Calculations on In4CuY5 [P4/mmm] with r²SCAN yield a formation energy of -0.56 eV per atom. With r²SCAN, we obtain for IrYGe2 [Cmcm] an electronic density of states near the Fermi level (within about 0.2 eV) of 0.402 states/eV per atom. With SevenNet-l3i5 (machine-learned potential), we obtain for In2YRbI6 [R3] (remark: doubtful: it relaxed to a cell whose proportions differ from the given one's by over 8%; without LO-TO splitting) a highest phonon wavenumber at q = 0 (without LO–TO splitting) of 137 cm⁻¹. With HSE06, we obtain for GaFe3N [Cmcm] (+1.5% biaxial strain in the (001) plane) an electronic density of states near the Fermi level (within about 0.2 eV) of 0.222 states/eV per atom, a spin polarization near the Fermi level of -14.63 % and a largest atomic spin magnetic moment of 3.267 μB. In the lab, ZnGeAs2 (I-42d) shows a volume of 22.40 Å³/atom (diffraction). With LDA, we obtain for chalcopyrite zinc germanium diarsenide [I-42d] an average volume per atom of 21.7 A^3/atom. Calculations on C2H4S2 [Pna21] with HSE06+BSE yield a binding energy Eb of the lowest-energy direct exciton of 2.526 eV. With r²SCAN, we obtain for HgAg2SiSe4 [I-42m] a cell length a of 5.869 Å, a c lattice constant of 12.02 Å, a calculated density of 6.099 g/cm3 and a mean nearest-neighbour (NN) spacing of 2.433 Å. With r2SCAN+D3(BJ), we obtain for C5H5NSe3 [P-1] (remark: doubtful) an orientationally averaged electronic relative permittivity εr,∞ of 4.421 and an orientationally averaged refractive index in the long-wavelength limit of 2.103. Calculations on La6C2SnSb [Fm-3m] with HSE06 yield a Poisson's ratio (Hill) of 0.223, a longitudinal wave velocity of the polycrystalline aggregate of 4.458 km s⁻¹, a polycrystalline shear wave velocity of 2.663 km s⁻¹ and an elastic Debye temperature θD of 288.8 K. With HSEsol, we obtain for Au2Cs4PSb [Amm2] an average volume per atom of 37.3 A^3/atom. Calculations on Ag2RhSrF8 [I-4m2] (at 4 GPa) with r²SCAN yield a ΔV/V of -3.955 %. Calculations on Pd3InSn2 [P6/mmm] (P6/mmm order with 60% unlike pairs) with HSE06 yield a calculated VBM–CBM gap of 0.00 eV. With DSH, we obtain for sodium bisulfide [Cmme] a calculated VBM–CBM gap of 5.72 eV. With HSE06+D3, we obtain for C3H3N7S3 [P-1] (at 1.5 GPa) a cell length a of 5.042 Å, a lattice parameter b of 9.112 Å, a c lattice constant of 9.867 Å, a calculated density of 1.899 g/cm3, a mean nearest-neighbour (NN) spacing of 1.291 Å and a smallest first-neighbour distance of hydrogen of 1.030 Å. With rev-vdW-DF2, we obtain for YLiBr4 [P2/m] (+2% uniaxial strain along [010], other dimensions held) an energy relative to the unstrained structure of 1.486 meV/atom and a longitudinal stress in uniaxial tension (+) or compression (−) of 0.861 GPa. Calculations on Al5As4Sb [I-4] (+2.25% uniaxial strain along [001], other dimensions held) with DD-r2SCANH yield a calculated VBM–CBM gap of 2.08 eV.